Q: What does DFT-r2SCAN give for NiYGe2 (Cmcm)?
A: The root-mean-square Fermi velocity is 5.82 10⁵ m/s, the plasma frequency along a is 4.99 eV, the plasma frequency along b is 3.52 eV and the plasma frequency along c is 4.83 eV.

Q: What does r2SCAN+rVV10 give for the Sc3Se2S2(101) surface (C2/m)?
A: The work function is 3.8 eV.

Q: What does anisotropic Eliashberg theory in r2SCAN give for TiNi3Al2 (P-3m1) (spin-orbit: if heavy)?
A: The superconducting temperature by anisotropic Eliashberg theory in r2SCAN, with any correction for spin-orbit coupling is 0.0 K.

Task: estimate the DFT-r2SCAN result for the AuPd4B(20-1) surface (C2/m).
Answer: work function 4.7 eV

Experiment gives CaF2 (Fm-3m) a bulk modulus of 81 GPa (fluorite, isothermal, zero pressure).
Task: estimate the r2SCAN+rVV10 result for fluorite CaF2.
Answer: bulk modulus 93 GPa

Q: What does DFT-r2SCAN give for ZnBe3Te4 (I-42m)?
A: The volume is 24 Å³/atom.

Q: What does DFT-HSE06 give for Ga4HgP4Se (Cm)?
A: The magnetic moment is 0.0 μB/atom.

Task: estimate the DFT-r2SCAN result for BaRh2 (Fd-3m).
Answer: largest atomic moment 0.28 μB, magnetisation 0.10 T, size of the spin polarisation at Fermi level 34 % and lead of parallel spins over the best other order 9 meV per magnetic atom

Task: estimate the DFT-r2SCAN result for Re2Zr4N (Fd-3m).
Answer: bulk modulus 194 GPa

Q: What does DFT-r2SCAN give for scheelite-type YAsO4?
A: The magnetic moment is 0.0 μB/atom.

Q: What does DFT-r2SCAN give for the CrVC(111) surface (P21212)?
A: The surface energy is 2.6 J/m2.

Task: estimate the DFT-r2SCAN result for Cu3BiO6 (Cmmm).
Answer: formation energy -0.7 eV/atom

Experiment gives SrTeO4 (Pbcn) a volume of 15.40 Å³/atom (295 K, diffraction).
Task: estimate the r2SCAN+rVV10 result for SrTeO4 (Pbcn).
Answer: volume 15 Å³/atom

Q: What does DFT-r2SCAN give for Zr2Se3 (R-3)?
A: The width of the hyperbolic range of photon energy is 0.16 eV, the chroma C* is 9, the lightness L* is 56, the redness a* is 3, the yellowness b* is -8 and the least plasma energy over polarisations is 1.13 eV.

Q: What does DFT-HSE06 give for half-Heusler SnPdHf (F-43m)?
A: The calculated band gap is 0.6 eV.

Task: estimate the DFT-r2SCAN result for Lu4Ba3O9 (R3).
Answer: magnetic moment 0.0 μB/atom

Q: What does r2SCAN+U give for TiMnLiO4 (Imma)?
A: The volume is 11 Å³/atom.

Q: What does DFT-HSE06 give for Mg2AsN3 (Cmc21)?
A: The calculated least direct gap is 4.29 eV, the density is 3.85 g/cm³ and the energy above competing phases is -87 meV/atom.

In the lab, V3K2O8 (P4bm) shows an ordered moment of 0.72 μB (single crystal, for V, 1.6 K, single-crystal neutron diffraction).
Task: estimate the r2SCAN+U result for V3K2O8 (P4bm) (remark: the magnetic order is undecided).
Answer: largest atomic moment 0.66 μB, magnetisation 0.06 T and lead of parallel spins over the best other order 0.0 meV per magnetic atom

Q: What does G0W0@r2SCAN give for PtK2As (Cmcm)?
A: The lifetime of electrons at 2 eV by G0W0 is 4.3 fs, the inelastic mean free path of electrons at 2 eV by G0W0 is 1.51 nm, the inelastic mean free path of electrons at 5 eV by G0W0 is 0.7 nm, the lifetime of holes at 2 eV by G0W0 is 2.0 fs and the inelastic mean free path of holes at 2 eV by G0W0 is 0.4 nm.

Task: estimate the r2SCANh result for ScBiBa2O6 (Fm-3m).
Answer: volume 15 Å³/atom

Task: estimate the Boltzmann equation in r2SCAN+U result for orthorhombic CrBiO3.
Answer: share of the lattice thermal conductivity that is tunnelling between modes at 300 K by the Boltzmann equation in r2SCAN+U 30.46 % and mean width of the phonons, as a share of their frequency, in r2SCAN+U at 300 K 5.8 %

Task: estimate the an optimally tuned hybrid (PBE-based) result for MgSbF5 (P21/c).
Answer: tuned share of exact exchange at short range 47.7 % and spread of the Wannier function that it's tuned on 4.52 Å²

Task: estimate the DFT-r2SCAN result for CrPdO2 delafossite.
Answer: mean absorption of a small sphere in water from 400 to 700 nm 17.1 μm² per μm³

Q: What does r2SCAN+rVV10 give for ZnCu2SiS4 (Pmn21)?
A: The largest acousto-optic figure of merit for longitudinal sound is 3.92 10⁻¹⁵ s³/kg, the largest Brillouin figure n⁷p²/ρv is 351 10⁻⁹ m² s/kg, the change of the mean refractive index with pressure is 3.21 10⁻³ per GPa and the largest stress-optic coefficient is 20.05 per TPa.

Q: What does DFT-r2SCAN give for Cd3Cu2Y4 (P2/m)?
A: The resistivity at 300 K of a square wire 8 nm wide in r2SCAN, with any correction for spin-orbit coupling is 44.1 μΩ cm, the Drude lifetime of the electrons at 300 K is 7.57 fs, the phonon-limited resistivity at 77 K by Ziman's formula in r2SCAN, with any correction for spin-orbit coupling is 11.09 μΩ cm, the plasma energy in r2SCAN is 3.48 eV, the rise of the phonon-limited resistivity with temperature at 300 K in r2SCAN, with any correction for spin-orbit coupling is 0.345 % per K and the ratio of the highest to the lowest resistivity by direction in r2SCAN, with any correction for spin-orbit coupling is 2.95.

Q: What does DFT-HSE06 give for CaTe3O8 (C2/c) (temperature: 300)?
A: The lattice thermal conductivity along c at 300 K by the Boltzmann equation in HSE06 is 5.54 W/(m K).

Q: What does DFT-r2SCAN give for CaSb3O7 (Pnma)?
A: The root-mean-square Fermi velocity is 2.22 10⁵ m/s, the plasma frequency along a is 0.64 eV, the plasma frequency along b is 2.06 eV and the plasma frequency along c is 1.27 eV.

Q: What does DFT-r2SCAN give for SrAlGeH (P3m1)?
A: The shear modulus is 44 GPa and the Young's modulus is 103 GPa.

Q: What does HSE06, on the structure from r2SCAN, of the electrons alone, at long wavelengths give for MoCu2O5 (C2/m)?
A: The birefringence is 0.169 and the refractive index is 2.013.

Q: What does DFT-r2SCAN give for the Au2Mg5Ba(001) surface (Immm)?
A: The work function is 2.6 eV.

Task: estimate the DFT-PBEsol result for B1 HoSe.
Answer: resistivity at 300 K 27 μΩ cm